First-principles data

r2SCANh predicts that lanthanum gallium garnet (La₃Ga₅O₁₂) (space group No. 230) has a static k value of 13.1.
r2SCAN, from the optical spectrum gives the Li-Ir-In compound Li₃Ir₂In₃ (space group No. 160) a free-carrier plasma frequency ω_p of 5.27 eV.
Boltzmann equation in r2SCAN predicts that chalcopyrite BeSnAs₂ (space group No. 122) has a proportion of κ_L due to wave-like phonon tunnelling at 300 K (Boltzmann equation, r2SCAN) of 0.40 %, a ratio of the largest to the smallest principal lattice thermal conductivity at 300 K calculated with r2SCAN of 1.11, a lowest directional κ_L at 300 K (r2SCAN) of 24.05 W/m-K, a mode-averaged phonon linewidth normalized by frequency at 300 K with the r2SCAN meta-GGA of 0.3 % and an average lattice thermal conductivity at 300 K from the Boltzmann transport equation with r2SCAN of 25.81 W/m-K.
DFT-r2SCAN predicts that Cu2Al3 (space group P-3m1) has a phonon-limited resistivity at 300 K along the most conductive direction (r2SCAN, with any spin-orbit correction) of 6.16 uOhm cm.
r2SCAN+rVV10 gives ordered GeSe₀.₈₇₅S₀.₁₂₅ (space group No. 2) an E_form of -0.22 eV atom⁻¹.
DFT-r2SCAN predicts that the rhodium uranium oxide Rh₂UO₆ (space group No. 136) has a largest eigenvalue of κ_lat (r2SCAN, phonon BTE, T = 300 K) of 23.51 W/m-K.
r2SCANh predicts that the gallium aluminum oxide Ga₂Al₄O₉ (space group No. 12) (remark: without LO-TO splitting) has a highest optical phonon frequency at Γ of 839 cm^-1.
Boltzmann equation in r2SCAN+U, with Ru's mass set to 54.9 gives the silver copper ruthenium oxide Ag₂CuRuO₄ (space group No. 10) (temperature: 300, mass of: Ru, mass: 54.9) (remark: without scattering by spins) a directionally averaged κ_L at 300 K from the r2SCAN+U phonon BTE with one element's mass altered of 5.15 W/m-K, a phonon thermal conductivity κ_ph in the best heat-conducting direction at 300 K with the mass of one atomic species altered (Boltzmann transport, r2SCAN with a Hubbard U correction) of 6.53 W/m-K, a r2SCAN+U BTE phonon thermal conductivity κ_ph in the direction of poorest heat conduction at 300 K, with one element's atomic mass changed of 3.65 W/m-K, a lattice thermal conductivity anisotropy ratio κ_max/κ_min at 300 K (BTE, r2SCAN+U, one element's mass changed) of 1.79, an average isotopically pure lattice thermal conductivity at 300 K (BTE, r2SCAN+U, atomic mass of one element modified) of 5.19 W/m-K and a κ_lat(300 K) along the a axis from the BTE with r2SCAN+U force constants and mass substitution on one element of 3.96 W/m-K.
DFT-r2SCAN gives the lutetium hafnium silicide LuHf₅Si₄ (space group No. 38) a ρ_calc of 10.61 g/cm³, an energy relative to competing phases of 42 meV per atom, a cohesive energy (E_coh) of 6.27 eV atom⁻¹ and a N(E_F) of 0.74 per eV per atom.
r2SCAN+rVV10 predicts that the magnesium scandium oxide MgSc₂O₄ (space group No. 227) has a ρ_calc of 3.56 g/cm³, an energy relative to competing phases of 51 meV per atom and a cohesive energy (E_coh) of 6.70 eV atom⁻¹.
DFT-r2SCAN predicts that mu-Nb6Co7 (space group R-3m) has an atomic volume of 13.9 Å^3/atom.
G0W0 with spin-orbit coupling gives m-hafnium dioxide a computed electronic band gap of 6.20 eV. In experiments on it, the band gap is 5.9 eV.
DFT-r2SCAN gives the K-Pd-Pb compound KPd₂Pb (space group No. 194) a shear elastic modulus of 14 GPa and a modulus of elasticity in tension of 37 GPa.
HISS predicts that the scandium gallium oxide ScGaO₃ (space group No. 185) has a HISS-predicted energy gap of 5.91 eV and a computed excess of the smallest direct bandgap over the fundamental bandgap at the HISS level of 0.18 eV.
DFT-r2SCAN gives a (3 1 2)-oriented surface of molybdenum silicide Mo₂Si (space group No. 140) a surface energy per unit area of 2.56 J/m².
DFT-r2SCAN gives the Ba-Mg-In compound BaMgIn₃ (space group No. 119) an atomic volume of 29.5 Å^3/atom.
r2SCAN with the coupling to phonons gives the molybdenum zinc silicide Mo₆ZnSi (space group No. 200) a Sommerfeld constant from r2SCAN with any spin-orbit coupling correction included of 10.86 mJ/(mol K²).
r2SCAN+rVV10 gives a (1 0 1)-oriented surface of Ca-Rh-Bi compound CaRhBi (space group No. 62) an electron work function of 3.22 eV.
Meep, on r2SCAN gives Bi₃Te₂Se₂ (space group No. 166) (gap: HSE06, wavelength: 215, period: 100, width: 30, height: 150) a wire-grid polarization extinction ratio (PER) at 215 nm of 5.2 dB and a wire-grid pass-axis transmission (215 nm) of 24 %.
DFT-HSE06 predicts that KAsTeO6 (space group P312) (remark: without LO-TO splitting) has a highest optical phonon frequency at Γ of 743 cm^-1.
r2SCAN, from the Fermi surface gives the titanium niobium carbide TiNb₅C₅ (space group No. 8) an average plasma frequency of 3.45 eV.
r2SCAN+U predicts that cobalt(II) tantalate (CoTa₂O₆) (space group No. 136) has a bulk modulus B_0 of 207 GPa.
HSE06+D3 predicts that germanium(IV) sulfide (GeS₂) (space group No. 72) has an E_form of -0.36 eV atom⁻¹. Experimentally, GeS2 (P21/c) has a formation enthalpy of -125 kJ/mol (at 298 K, by fluorine bomb calorimetry).
r2SCAN+U predicts that TlCr(SO₄)₂ (space group No. 12) has an atomic volume of 14.2 Å^3/atom.